Simulation summary

Task: estimate the DFT (r2SCAN) result for Li2ZnGeSe4 (I-42m) (on the lattice of Li2ZnGeS4).
Answer: m$_{e}$* 0.29 m₀

Task: estimate the PBE+U result for monoclinic SrFeVF$_{7}$ (C2).
Answer: magnetic moment per atom 0.00 μB per atom

Q: What does rSCAN give for Hf3Zr3CoSb2 (P-62m)?
A: The volume is 20.7 Å3/atom.

Task: estimate the optB88-vdW result for cubic PdP$_{2}$ (Pa$\bar{3}$).
Answer: volume 16.3 Å3/atom

Task: estimate the PET-MAD-S 1.6 (machine-learned potential) result for tetragonal TaV$_{7}$ (I4/mmm).
Answer: C$_{44}$ 20.94 GPa, ν$_{H}$ 0.400, speed of sound (longitudinal, polycrystalline) 4.810 km/s, transverse wave speed c$_{T}$ in a polycrystalline solid 1.966 km/s and Debye temperature derived from elastic moduli 273.8 K

Q: What does DFT (r2SCAN) give for CdHg2S2Se (R3m)?
A: The volume is 27.1 Å3/atom.

Task: estimate the PET-OMAD-S (machine-learned potential) result for CuNbN2 (R-3m).
Answer: formation energy per atom -0.53 eV per atom

Experiment gives Ag3PS4 (Pmn21) a band gap of 2.43 eV (powder, diffuse reflectance).
Q: What does mTASK give for orthorhombic Ag$_{3}$PS$_{4}$ (Pmn2$_{1}$)?
A: The calculated minimum direct band gap is 2.564 eV.

Task: estimate the EAM (force field) result for tetragonal MoCoPd$_{2}$ (P4/mmm).
Answer: volume 14.5 Å3/atom

Task: estimate the PET-MAD-S 1.6 (machine-learned potential) result for orthorhombic Mg$_{2}$GaSbN$_{4}$ (Pmc2$_{1}$).
Answer: volume 13.0 Å3/atom

Q: What does DFT (LDA) give for monoclinic Ti$_{3}$V$_{2}$N$_{4}$ (C2/m)?
A: The electronic density of states near the Fermi level (within about 0.2 eV) is 0.300 states/eV per atom.

Task: estimate the DFT (PBEsol) result for tetragonal Zr$_{2}$Pd$_{2}$InP (I$\bar{4}$2d).
Answer: calculated band gap E$_{g}$ 0.48 eV

Task: estimate the optPBE-vdW result for Au2InBi (Pmmm).
Answer: volume 25.7 Å3/atom

Q: What does hybrid DFT (HSE06) give for triclinic Mg$_{2}$MnN$_{3}$ (P$\bar{1}$) (under uniaxial strain of -2% in the [001] direction)?
A: The magnetic moment per atom is 0.00 μB per atom.

Q: What does SevenNet-0 (machine-learned potential) give for NpPd5Al2 (I4/mmm) (remark: not the ground state)?
A: The formation energy per atom is -0.61 eV per atom.

Task: estimate the SevenNet-l3i5 (machine-learned potential) result for trigonal RuTi$_{2}$O$_{6}$ (P312).
Answer: volume 10.5 Å3/atom

Task: estimate the DFT (PBEsol) result for RhSnTe (P21/c) (at 0.5 GPa) (remark: doubtful: the gap is so narrow that the bands may be crossed or inverted).
Answer: calculated minimum direct band gap 0.388 eV

Task: estimate the hybrid DFT (HSE06) result for Ir4HgGa3 (P4/mmm) (remark: doubtful: it includes the strain energy of another functional's geometry).
Answer: formation energy per atom -0.28 eV per atom

Q: What does DFT (PBEsol) give for rhombohedral Nb$_{4}$W$_{2}$AgCu (R$\bar{3}$m)?
A: The C$_{33}$ is 294.8 GPa, the C$_{44}$ is 36.86 GPa, the ν$_{H}$ is 0.403, the speed of sound (longitudinal, polycrystalline) is 4.790 km/s, the transverse wave speed c$_{T}$ in a polycrystalline solid is 1.933 km/s and the Debye temperature derived from elastic moduli is 256.6 K.

Task: estimate the optPBE-vdW result for tetragonal C$_{4}$H$_{8}$I$_{4}$Sn (P$\bar{4}$2$_{1}$c) (under biaxial strain of +0.5% in the (110) plane).
Answer: calculated minimum direct band gap 2.915 eV

Task: estimate the DFT (r2SCAN) result for InGa2Sc3N6 (Amm2) (-1% biaxial strain in the (001) plane).
Answer: volume 12.8 Å3/atom

Q: What does PET-OMat-S (machine-learned potential) give for tetragonal Ta$_{2}$FeIr$_{2}$NiZn$_{2}$ (P$\bar{4}$m2)?
A: The volume is 14.2 Å3/atom.

Task: estimate the DFT (r2SCAN) result for monoclinic In$_{2}$S (C2/m).
Answer: calculated band gap E$_{g}$ 0.00 eV

Q: What does SevenNet-0+D3(BJ) (machine-learned potential) give for rhombohedral LiScHf$_{2}$O$_{6}$ (R3)?
A: The C$_{44}$ is 80.26 GPa, the ν$_{H}$ is 0.273, the speed of sound (longitudinal, polycrystalline) is 5.717 km/s, the transverse wave speed c$_{T}$ in a polycrystalline solid is 3.197 km/s and the Debye temperature derived from elastic moduli is 466.4 K.